| Compound | Symmetry | Theory | Remark | top zone-centre optical mode [cm^-1] | lab value |
|---|---|---|---|---|---|
| perovskite KCoF3 | Pm-3m | r2SCAN+U | without LO-TO splitting | 443 | highest zone-centre phonon 423 cm⁻¹ (at room temperature, by infrared reflectivity, on a single crystal) |